Computed values

| compound | symmetry | case | theory | remark | result | measured |
|---|---|---|---|---|---|---|
| ordered Hf$_{0.5}$Zr$_{0.5}$O$_2$ | Cmmm | - | optB86b-vdW | doubtful: it includes the strain energy of another functional's geometry | energy relative to the Pmmn structure 26.12 meV/atom | - |
| Fe3Co3Ni2 | Pmmm | - | optB88-vdW | - | magnetic moment 1.7 μB/atom | - |
| GaAl$_2$Au$_3$S$_6$ | Cm | - | PET-OMat-S (machine-learned potential) | - | lowest optical phonon at the zone centre (negative if imaginary) 28.14 cm⁻¹ | - |
| cubic perovskite CsHgF3 | Pm-3m | -1% biaxial strain in the (001) plane | PBE+D3(BJ) | - | energy relative to the unstrained cell 1.597 meV/atom; mean in-plane stress, positive in tension -1.321 GPa | - |
| Nb$_2$C | P-3m1 | (0001) in-plane biaxial strain of +0.8% | DFT-PBEsol | - | density of states within about 0.2 eV of the Fermi level 0.493 states/eV per atom; energy relative to the unstrained cell 2.625 meV/atom; mean in-plane stress, positive in tension 3.792 GPa | - |
| LiCuH2 | P4/mmm | - | PET-MAD-S 1.6 (machine-learned potential) | - | lowest optical phonon at the zone centre (negative if imaginary) -65.96 cm⁻¹ | - |
| GaAlP2 | R3m | - | GFN1-xTB (tight binding) | - | volume 22 Å³/atom | - |
| TlKO$_2$ | Fd-3m | - | DFT-PBEsol | - | formation energy -0.6 eV/atom | - |
| LaBi | Fm-3m | on the lattice of LaSb | LDA+SOC | - | density of states within about 0.2 eV of the Fermi level 0.218 states/eV per atom; mean Fermi velocity 4.097 10⁵ m/s | - |
| Co2Pd | I4/mmm | - | DFT (LDA) | - | volume 12 Å³/atom | - |
| ordered TiS$_{1.25}$Se$_{0.75}$ | P3m1 | P3m1 configuration, 30% heteroatomic pairs | PBE+D3(BJ) | - | calculated band gap 0.0 eV | - |
| RbI$_3$ | I4/mmm | - | DFT-PBEsol | - | volume 41 Å³/atom | - |
| L12 Ni$_3$Sn | - | - | DFT (LDA) | - | mean Fermi velocity 1.808 10⁵ m/s | - |
| LiCaHSiO4 | P21 | - | DFT-PBEsol | - | lattice constant a 5.303 Å; lattice constant b 6.598 Å; lattice constant c 5.335 Å; density 2.724 g/cm³; mean distance to the nearest neighbour 1.584 Å; β of the conventional cell 113.8 ° | - |
| TiZr$_2$HfO$_8$ | P2 | P2 configuration, 75% heteroatomic pairs | SevenNet-0+D3(BJ) (machine-learned potential) | - | volume 14 Å³/atom | - |
| diamond cubic Si | Fd-3m | - | PET-OMAD-S (machine-learned potential) | - | shear modulus (Hill average) 50.73 GPa; Young's modulus (Hill average) 127.6 GPa; elastic constant C11 137.4 GPa; elastic constant C12 63.01 GPa; elastic constant C44 62.43 GPa; Poisson's ratio (Hill average) 0.258 | shear modulus 65 GPa, Young's modulus 169 GPa (diamond, 298 K, in the (111) plane), C11 165 GPa (diamond, single crystal), C12 65.23 GPa (single crystal, 298 K), C44 79.62 GPa (cubic, single crystal, 298 K), Poisson's ratio 0.28 (diamond cubic, 300 K, (100) orientation) |
| ordered In$_{0.5}$Ga$_{0.5}$Se | R3m | - | PET-OMat-S+D3(BJ) (machine-learned potential) | - | formation energy -0.5 eV/atom | - |
| Sn9Si7 | Cm | +3.6% biaxial strain in the (001) plane, other dimensions held | WC | - | calculated band gap 0.0 eV | - |
| alpha-MoSi$_2$ | - | +1.6% [110] uniaxial strain | PET-OMAD-S (machine-learned potential) | - | volume 13 Å³/atom | unstrained MoSi2 (I4/mmm): volume 13.42 Å³/atom (diffraction) |
| MnSe | P63/mmc | on the lattice of MnTe | DFT-PBE | - | largest spin moment on one atom 4.281 μB | - |
| Ti$_2$P$_4$Se | P-6m2 | - | PW91 | - | calculated band gap 0.0 eV | - |
| Cu2ZnTiS4 | Pmn21 | - | MACE-MPA-0 (machine-learned potential) | - | bulk modulus 69 GPa | - |
| ordered In$_{0.25}$Al$_{0.75}$Sb | Pmm2 | - | DFT-PBE | - | lowest optical phonon at the zone centre (negative if imaginary) 44.62 cm⁻¹ | - |
| ScYO3 | R-3c | - | SevenNet-l3i5 (machine-learned potential) | - | volume 14 Å³/atom | - |
| NbMo3S4Se4 | P3m1 | +4.5% biaxial strain in the (0001) plane | PBE+D3(BJ) | - | lattice constant a 3.388 Å; lattice constant c 24.31 Å; density 5.668 g/cm³; mean distance to the nearest neighbour 2.504 Å; shortest distance from Nb to its first shell of neighbours 2.586 Å; longest distance from Nb to its first shell of neighbours 2.587 Å | - |
| Hf$_3$BaO$_6$ | P4/mmm | lattice fixed to that of BaTi$_3$O$_6$ | DFT-PBE | - | density of states within about 0.2 eV of the Fermi level 0.459 states/eV per atom | - |
| ordered Cd$_{0.2}$Hg$_{0.8}$Te | Imm2 | - | SevenNet-l3i5 (machine-learned potential) | - | bulk modulus 34 GPa | - |
| In$_3$SbPAs | P3m1 | - | PET-OMAD-S+D3(BJ) (machine-learned potential) | - | shear modulus (Hill average) 21.87 GPa; Young's modulus (Hill average) 57.96 GPa; elastic constant C11 87.45 GPa; elastic constant C12 38.86 GPa; elastic constant C13 35.39 GPa; elastic constant C33 103.5 GPa | - |
| CuIrF$_8$ | Imm2 | -2.25% [100] uniaxial strain | DFT-PBEsol | - | volume 13 Å³/atom | - |
| NiPtGe$_2$ | Pmn2$_1$ | (001) in-plane biaxial strain of +0.5% | WC | - | density of states within about 0.2 eV of the Fermi level 0.316 states/eV per atom; energy relative to the unstrained cell 0.316 meV/atom; mean in-plane stress, positive in tension 0.907 GPa | - |
| Mg$_2$PI | P3m1 | - | rSCAN | doubtful | hole mass (harmonic mean over directions) 0.523 m_e | - |
| LiF$_2$H | R-3m | - | SevenNet-l3i5 (machine-learned potential) | - | volume 9 Å³/atom | - |